Crystal	Space group	System	Theory	Remark	Calculated smallest direct gap [eV]	observed
lutetium orthoaluminate	Imma	+1.5% [100]/[010] shear strain	PBEsol	-	4.479	-
lutetium orthotantalate	I-4m2	-	r2SCAN	-	3.562	-
AlN2Y	I41/amd	-	HSE06@PBE	-	2.302	-
cubic BZO	Pm-3m	+3% (001) biaxial strain, out-of-plane dimension fixed	PBE	-	3.182	unstrained BaZrO3 (cubic perovskite, Pm-3m): smallest direct gap 4.89 eV (UV-visible transmittance)
wurtzite cadmium(II) sulfide	-	-	PBE	-	1.240	band gap 2.42 eV
ordered In0.5Ga0.5S	P-6m2	-	PBE0@PBE	-	2.469	-
ordered PbHf0.5Ti0.5S3	Pmm2	-	PBEsol+U	doubtful: it relaxed to a cell whose proportions differ from the given one's by over 8%	0.911	-
Al4Bi2O9	Pbam	+2% [010] uniaxial strain	r²SCAN0+D4	-	5.073	-
Hg2ZnTe3	C2	+2% biaxial strain in the (100) plane, other dimensions held	revPBE	-	0.824	-
ordered Mg0.5Hg0.5Se0.5Te0.5	P3m1	-	HSE06	-	0.734	-
PbO	P4/nmm	-	LDA	-	2.037	smallest direct gap 2.84 eV (300 K, optical absorption)
Ga2AsBr	R3m	-0.5% biaxial strain in the (0001) plane	LDA	-	1.278	-
Na2TeO3	Pma2	+1.5% uniaxial strain along [100], other dimensions held	r2SCAN	-	3.604	-
ordered Cd0.5Zn0.5S0.75Se0.25	P3m1	-1.5% (0001) biaxial strain	PBE+U	-	0.783	-
ordered GaTe0.5S0.5	Fmmm	-	HSE06	-	0.304	-
ordered WS0.25Se1.75	Pm	+1.2% [010]/[001] shear strain	HSE06@PBE	-	1.544	-
magnesium germanium nitride	P3m1	+1.6% (0001) biaxial strain	HSE06	-	1.246	MgGeN2 (Pna21): band gap 4.28 eV (film, optical transmittance)
ilmenite sodium niobium oxide	-	+2% strain along [11-20], no Poisson relaxation	HSE06@PBE	-	5.936	unstrained NaNbO3 (Pbcm): smallest direct gap 4.45 eV (295 K, spectroscopic ellipsometry)
ordered Sn0.75Si0.25O2	Immm	+0.75% (001) biaxial strain	HSE06@PBE	-	3.120	-
rutile hafnium dioxide	-	-1.5% (001) biaxial strain	PBE	-	4.090	unstrained HfO2 (monoclinic, P21/c): smallest direct gap 5.61 eV (powder, 300 K, diffuse reflectance)
MgTe3	P-421m	-3% (001) biaxial strain	PBE	-	0.686	-
zinc-blende Si0.5Ge0.5	-	-	AM05	-	1.284	-
MgO6Sn5	P4mm	+1.5% (001) biaxial strain	rev-vdW-DF2	-	1.538	-
ordered YIn0.5Ga1.5N3	P31m	-2% (0001) biaxial strain	HSE06@PBE	-	2.607	-
moschelite (mercury(I) iodide)	-	-	GW (G0W0@PBE)	-	2.727	-
BiSbSe3	Cm	-	r²SCAN+rVV10	doubtful: the gap is so narrow that the bands may be crossed or inverted	0.124	-
ordered AlAs0.5Sb0.5	R3m	+1% [11-20] uniaxial strain	PBE0	-	1.677	-
BiO6Pb2Ta	Pmm2	-	r²SCAN+rVV10	-	1.835	-
ordered InSe0.25S0.75	P1	-0.75% (001) biaxial strain	PBE+D3(BJ)	-	1.369	-
ordered WS0.5Se1.5	P3m1	-0.75% (0001) biaxial strain	PBE+D3(BJ)	-	1.423	-
quartz (silicon dioxide)	P3221	-	HSE06@PBE	-	7.734	SiO2 (P42/mnm): optical gap 8.75 eV (single crystal, 290 K, optical absorption threshold)
CuAu-type In0.5Ga0.5P	-	+2% (001) biaxial strain	GLLB-SC	-	1.431	unstrained In0.5Ga0.5P (alloy, F-43m): band gap 1.9 eV (295 K)